Calculations on SrMgNi(PO4)2 (P-1) with r2SCAN+U yield a rms displacement at 298 K (O, a) of 0.087 Å, a rms displacement at 298 K (O, b) of 0.098 Å and a rms displacement at 298 K (O, c) of 0.093 Å.
With r²SCAN, we obtain for La2O4 (C2/m) a static dielectric constant of 16.0.
In the lab, Pd2BaAs2 (ThCr2Si2-type tetragonal, I4/mmm) shows a Debye temperature of 144 K (single crystal, calorimetric, specific heat). Calculations on Pd2BaAs2 (I4/mmm) with r²SCAN yield a highest phonon frequency of 207 cm-1, a mean phonon frequency of 121 cm-1, a Debye temperature of the mean phonon frequency of 232 K, a widest phonon gap of 0 cm-1, a zero point energy of 22.5 meV/atom and an isochoric specific heat at 298 K of 0.242 J/(g K).
Calculations on negative charge carriers (e⁻) in BeRb2F4 (Pnma) with HSE06 + SOC yield a highest power factor over relaxation time (300 K) of 3.0 ×10¹⁰ W/(m K² s), a highest power factor over relaxation time (600 K) of 8.3 ×10¹⁰ W/(m K² s) and a highest power factor over relaxation time (900 K) of 15 ×10¹⁰ W/(m K² s).
Calculations on p-type conduction in ZnMgTe2 (P-4m2) with HSE06 + SOC yield a Seebeck coefficient at 900 K (doping 1e+18 per cm³) of 652 μV/K, a Seebeck coefficient at 900 K (doping 1e+19 per cm³) of 455 μV/K, a Seebeck coefficient at 900 K (doping 1e+20 per cm³) of 262 μV/K and a Seebeck coefficient at 900 K (doping 1e+21 per cm³) of 106 μV/K.
Calculations on tetragonal Nb5Ge3 with r²SCAN yield a superconducting temperature at other mu star (0.10) of 1.3 K and a superconducting temperature at other mu star (0.16) of 0.22 K.
With HSE06 + SOC, we obtain for p-type conduction in BeZnTe2 (Pmn2_1) a Seebeck coefficient at 900 K (doping 1e+18 per cm³) of 597 μV/K, a Seebeck coefficient at 900 K (doping 1e+19 per cm³) of 401 μV/K, a Seebeck coefficient at 900 K (doping 1e+20 per cm³) of 216 μV/K and a Seebeck coefficient at 900 K (doping 1e+21 per cm³) of 74 μV/K.
Calculations on AlGaBaSe4 (P4/nbm) with r2SCAN+rVV10 yield a formation energy of -1.39 eV/atom.